G0W0@HSE06 predicts that tetragonal CsAuCl3 perovskite (space group I4/mmm, no. 139) (r2SCAN+rVV10 optimized structure) has a calculated band-gap energy of 1.43 eV. DFT (PBE) gives CsYCdSe3 (space group Cmcm) an average volume per atom of 32.9 Å³/atom. Measurements on it find a volume of 30.91 Å³/atom (153 K, diffraction). BLYP gives zinc-blende aluminium phosphide a static relative permittivity of 10.3. In the lab, AlP (F-43m) shows a static permittivity of 9.8 (300 K). r2SCAN meta-GGA gives GdB6 (gadolinium hexaboride) (space group Pm-3m, no. 221) a ΔH_f of -0.50 eV/atom.